Calculated properties

Within PBE, LaMn₅As₃ (Cmcm, No. 63) is found to have an average volume per atom of 15.8 Å³ per atom.

SrPbHf₂O₆ (Pmm2, No. 25) was studied in PBE+U, where its calculated lowest direct bandgap equals 3.409 eV.

TiCoNi2Al2 (P3m1) (+1% biaxial strain in the (0001) plane) was studied in MACE-MPA-0 (machine-learned potential), where its energy relative to the unstrained structure equals 2.547 meV per atom and its ⟨σ∥⟩ (tension positive) equals 3.237 GPa.

Within GW (G0W0 from PBEsol), H₂ZrTeO₆ (R3̄, No. 148) is found to have a calculated band gap of 4.61 eV.

cubic caesium hexafluoroaluminate (+1% strain applied along the [110] axis) was studied in PBEsol, where its crystal density equals 4.568 g/cm³, its mean nearest-neighbour (NN) spacing equals 2.209 angstrom, its shortest center-to-vertex distance in the Cs coordination polyhedron equals 2.782 angstrom, its distance from Cs to its farthest first-shell neighbor equals 3.332 angstrom and its strain averaged over the two transverse directions equals -0.424 %.

Within TPSS, hafnium zirconate (P4̄m2, No. 115) is found to have a ΔEf of -3.53 eV per atom.

Within PBEsol, Sc₂AlN₃ (Immm, No. 71) (biaxially strained by +1.5% in the (001) plane) is found to have a calculated band gap of 0.42 eV.

Within PBE, Sr₂Hf₂Pb₂Bi (Cc, No. 9) is found to have a ΔEf of -0.24 eV per atom.

RuCuAl₂ (P4/mmm, No. 123) was studied in SevenNet-0 (machine-learned potential), where its Voigt–Reuss–Hill shear modulus equals 39.54 GPa, its Hill Young's modulus EH equals 109.7 GPa, its C11 equals 227.9 GPa, its C12 equals 143.8 GPa, its C13 equals 132.9 GPa and its C33 equals 197.6 GPa.

AgNaO (P4/mmm, No. 123) was studied in SevenNet-0 (machine-learned potential), where its Voigt–Reuss–Hill shear modulus equals 26.50 GPa, its Hill Young's modulus EH equals 67.78 GPa, its maximum phonon frequency at Γ (simulation cell) equals 527.2 1/cm, its VRH Poisson's ratio equals 0.279, its longitudinal sound velocity vl (polycrystalline) equals 4.156 km/s and its polycrystalline transverse sound velocity equals 2.302 km/s.

An atomically thin sheet of In₂SeS (+2% in-plane uniaxial strain perpendicular to the shortest lattice vector) was studied in PBE0@PBE, where its calculated band gap equals 3.11 eV.

Within MACE-MPA-0 (machine-learned potential), YLaSiGeO7 (P1) (+2.4% biaxial strain in the (010) plane) is found to have an energy relative to the unstrained structure of 7.890 meV per atom and a ⟨σ∥⟩ (tension positive) of 3.546 GPa.

Within PET-OMAD-S (machine-learned potential), PtAu (R3̄m, No. 166) is found to have an average volume per atom of 15.9 Å³ per atom.

Within PBE, HfMoSi₄ (Cmme, No. 67) is found to have a calculated band gap of 0.00 eV.

Within PBEsol, Co2Pt2SiGe (P-6m2) is found to have a ΔEf of -0.29 eV per atom.

Within HSE06@PBE, MgI₂O₆ (P3, No. 143) (+1.6% (0001) biaxial strain, out-of-plane dimension fixed) is found to have a calculated band gap of 4.70 eV.

TaWS4 (P-6m2) was studied in rev-vdW-DF2, where its average volume per atom equals 18.6 Å³ per atom.

Within PBE, BaZrTe₆ (Amm2, No. 38) (biaxially strained by +1.5% in the (001) plane) is found to have a mean density of states in a window of roughly ±0.2 eV centred on EF of 0.444 states/eV per atom.

VW₄Ge₃Si₇ (Cm, No. 8) (biaxially strained by -1.2% in the (100) plane) was studied in PBEsol, where its distance from W to its farthest first-shell neighbor equals 2.776 angstrom and its out-of-plane strain ε⊥ for the (100) orientation equals 0.429 %.

Within LDA, Zr₆BSnSi (P6̄, No. 174) is found to have a calculated band gap of 0.00 eV.

Mg₂Zn₅O₇ (Cm, No. 8) (biaxially strained by -2.4% in the (001) plane) was studied in SevenNet-0 (machine-learned potential), where its average volume per atom equals 12.1 Å³ per atom.

A sheet of CuCl was studied in PET-OMat-S (machine-learned potential) (remark: without LO-TO splitting), where its top zone-centre optical mode equals 209 1/cm.

wurtzite boron nitride (biaxially strained by +3% in the (0001) plane) was studied in PBE0@PBE, where its calculated lowest direct bandgap equals 10.14 eV. In the lab, BN (hexagonal (h-BN), P63/mmc) shows a smallest direct gap of 6.4 eV (film, 300 K, photocurrent spectroscopy).

Cr₂ZrCN₂ (I4mm, No. 107) was studied in r2SCAN, where its net magnetization equals 0.89 μ_B/atom.

Within PBEsol, an atomically thin sheet of SnPtSe₄ (remark: without LO-TO splitting) is found to have a top zone-centre optical mode of 237 1/cm.

Within LDA, YScAlN₃ (P3m1, No. 156) (remark: doubtful: the gap is so narrow that the bands may be inverted) is found to have an electron effective mass of 0.28 m_e.

Within r2SCAN, rock-salt rubidium bromide (Fm3̄m, No. 225) is found to have an electron effective mass of 0.39 m_e.

Pt₂PdCoSi₄ (Pm, No. 6) was studied in PBE, where its average volume per atom equals 14.3 Å³ per atom.

Ga₂AlP₃ (I4̄m2, No. 119) (biaxially strained by +0.75% in the (001) plane) was studied in PBEsol (remark: without LO-TO splitting), where its top zone-centre optical mode equals 439 1/cm.

Within RPBE+D3, KLiH₂Se₂ (P4̄m2, No. 115) is found to have a ΔEf of -0.56 eV per atom.

Within PBEsol, In₂AlSb₃ (P3̄m1, No. 164) is found to have a C33 of 67.19 GPa, a C44 of 33.03 GPa, a VRH Poisson's ratio of 0.402, a longitudinal sound velocity vl (polycrystalline) of 3.382 km/s, a polycrystalline transverse sound velocity of 1.367 km/s and a ΘD (elastic) of 155.6 K.

Within PBE, SnSiC₂ (P3m1, No. 156) (biaxially strained by +2.4% in the (0001) plane) is found to have a mh* (harmonic average over directions) of 0.424 m_e, an energy relative to the unstrained structure of 16.52 meV per atom and a ⟨σ∥⟩ (tension positive) of 8.243 GPa.